Calculations on Rb2TeI6 (Fm-3m, #225) with r²SCANh yield a cell volume per atom of 45.1 Å³ per atom. Measurements on PbVO2(SeO3)F (Pbca) find a volume of 14.46 Å³/atom (293 K, diffraction). With MS2, we obtain for PbVO2(SeO3)F (Pbca) a cell volume per atom of 14.4 Å³ per atom. Measurements on Ba4NaSb3O12 (Im-3m) find a volume of 14.18 Å³/atom (298 K, diffraction). With HSE06, we obtain for Ba4NaSb3O12 (Im-3m, #229) a cell volume per atom of 14.2 Å³ per atom. With PBE, we obtain for tetragonal BaC2 (I4/mmm) a cell volume per atom of 23.3 Å³ per atom. In the lab, Rh2Sm (Fd-3m) shows a volume of 17.86 Å³/atom (diffraction). Calculations on Rh2Sm (Fd-3m, #227) with rev-vdW-DF2 yield a cell volume per atom of 18.0 Å³ per atom. When TaYSr2O6 (P21/c) is measured, the volume is 14.04 Å³/atom (293 K, diffraction). Calculations on double perovskite TaYSr2O6 with HSEsol yield a cell volume per atom of 13.7 Å³ per atom. Experiment gives Bi2Te3 (R-3m) a volume of 33.87 Å³/atom (diffraction). With SCAN, we obtain for rhombohedral Bi2Te3 a cell volume per atom of 35.8 Å³ per atom. In experiments on PbCsI2Br (P21/m), the volume is 48.16 Å³/atom (295 K, diffraction). With LDA, we obtain for PbCsI2Br (Pnma, #62) a cell volume per atom of 41.4 Å³ per atom. As measured, KV2O13I3 (Ima2) has a volume of 15.30 Å³/atom (293 K, diffraction). With rVV10, we obtain for KV2O13I3 (Ima2, #46) a cell volume per atom of 15.2 Å³ per atom. Calculations on Fe2Ge3 (P-4c2, #116) with HSE06+D3 yield a cell volume per atom of 14.0 Å³ per atom. Measurements on ScF3 (Pm-3m) find a volume of 16.15 Å³/atom (300 K, diffraction). Calculations on ScF3 (Pm-3m) with revTPSS yield a cell volume per atom of 16.6 Å³ per atom. Measurements on Ni2Sc (Fd-3m) find a volume of 13.72 Å³/atom (diffraction). With PBE, we obtain for C15 Ni2Sc a cell volume per atom of 13.8 Å³ per atom.